Measurements on BaCuScS3 (Cmcm) find an optical gap of 2.06 eV (at an unstated temperature, by diffuse reflectance, on a powder). When orthorhombic BaCuScS3 [Cmcm, No. 63] is calculated with r²SCAN, the calculated band gap is 1.1 eV.
When the Cd interstitial (Cd_i) in CrB-type yttrium monosilicide is calculated with r²SCAN, the binding energy of one added Cd atom is -3.83 eV, the volume that one added Cd atom takes up is 26.0 Å³ and the change of the cell's net moment with one Cd atom added is 0.00 μB.
We ran HSE on monoclinic La2O2(O2) [C2/m, No. 12] and found that its energy of formation is -3.0 eV per atom.
When MgHg2Cd2Te5 [C2] is calculated with r²SCAN, the shear modulus is 14 GPa and the Young's modulus is 37 GPa.
When substitutional Li on the Mg site (Li_Mg) in trigonal MgZnO2 [P3m1, No. 156] is calculated with the study of a defect (r2SCAN, against HSE06's band edges, with one trapped carrier's self-interaction removed), the defect's formation energy in mid-gap, under the growth that favours it is 0.63 eV.
When tetragonal LiNd5S8 [I-4, No. 82] is calculated with HSE (remark: 4f levels left out), the calculated least direct gap is 2.69 eV and the calculated band gap with spin-orbit coupling is 2.61 eV.
When Zr15N16 [P-1] is calculated with GGA-PBEsol, the density is 7.07 g/cm³, the energy above competing phases is 2 meV/atom and the states at Fermi level is 0.29 per eV per atom.
We ran r²SCAN on SrSn [Cmcm] and found that its net moment is 0.0 μB per atom.
When orthorhombic Ni2Mn3O8 [Pmn2_1, No. 31] is calculated with r2SCAN+U+rVV10, the volume is 10 Å³ per atom.
When cubic In32P31S [P-43m, No. 215] is calculated with r2SCAN+rVV10, the net moment is 0.0 μB per atom.
We ran r²SCAN on cubic CuZr4Te8 [F-43m, No. 216] and found that its bulk modulus is 45 GPa.
When trigonal La2Sc2O [P-3m1, No. 164] is calculated with r²SCAN, the bulk modulus is 45 GPa.
When monoclinic cesium trivanadate (CsV3O8) [P2_1/m, No. 11] (start: r²SCAN) is calculated with G0W0@r2SCAN, the least direct gap by G0W0 from r2SCAN is 3.76 eV and the excess of the least direct gap over the band gap by G0W0 from r2SCAN is 0.12 eV.
We ran r²SCAN on hexagonal V64ZnAl31C32 [P-6m2, No. 187] and found that its volume is 12 Å³ per atom.
We ran r2SCAN+U on tetragonal SrMg7Ni16O32 [I-42m, No. 121] and found that its calculated band gap is 0.2 eV.
We ran HSE on wolframite-type iron(III) niobate and found that its energy of formation is -2.3 eV per atom.
When a tetragonal LiCuIn2Se4(101) slab [I-4, No. 82] is calculated with r2SCAN+rVV10 (remark: about 0.3 eV less on a face of like energy), the semilocal electron affinity is 4.48 eV and the semilocal ionisation energy is 5.44 eV.
When an orthorhombic GdNiC2(100) slab [Amm2, No. 38] is calculated with r²SCAN, the surface energy is 1.8 J/m².
When GdCu5Al7 [Imm2] is calculated with r²SCAN, the bulk modulus is 119 GPa.
We ran r2SCAN+D4 on monoclinic Zr2Se3S3 [Pm, No. 6] and found that its density is 4.72 g/cm³ and its energy above competing phases is 4 meV/atom.
We ran r²SCAN on a cubic Y2Co2O7(331) slab [Fd-3m, No. 227] (remark: may be polar) and found that its surface energy is 1.3 J/m².
We ran r²SCAN on trigonal potassium pentavanadate (K3V5O14) [P31m, No. 157] and found that its density is 3.02 g/cm³, its energy above competing phases is -12 meV/atom and its cohesive energy is 5.53 eV/atom.
We ran r2SCAN+rVV10 on monoclinic Tl2Cu2Hf3Se8 [C2/m, No. 12] and found that its volume is 24 Å³ per atom.
When an orthorhombic NbPdGe(001) slab [Pnma, No. 62] is calculated with r2SCAN+rVV10, the work function is 4.4 eV.
When Ca2NiIr3 [R-3m] is calculated with r²SCAN (remark: the magnetic order is undecided), the net moment is 0.1 μB per atom.
When a cubic TiRh2Cu(331) slab [Fm-3m, No. 225] is calculated with r2SCAN+rVV10, the surface energy is 2.6 J/m².
We ran GGA-PBEsol on the (01-15) surface of Ti3Ir3Al2 [R3m] and found that its surface energy is 2.3 J/m².
We ran r²SCAN on LuNiGa2 [Cmcm] and found that its calculated band gap is 0.0 eV.
When hexagonal perovskite Ba5Nb4O15 (gap: HSE06, wavelength: 589, thickness: 500) is calculated with r2SCAN with independent particles and HSE06's gap, at long wavelengths, the long-wave refractive index by independent particles is 2.13 and the long-wave birefringence by independent particles is 0.098.
We ran r²SCAN on monoclinic MgGa2SnN4 [Pc, No. 7] (elements: metals) and found that its energy of the cheapest swap of two unlike atoms is 0.42 eV.
When hexagonal ErFe3Ge2 [P6_3/mmc, No. 194] is calculated with r²SCAN, the energy of formation is -0.4 eV per atom.
When orthorhombic Si2Te [Cmcm, No. 63] is calculated with r2SCAN+rVV10, the net moment is 0.0 μB per atom.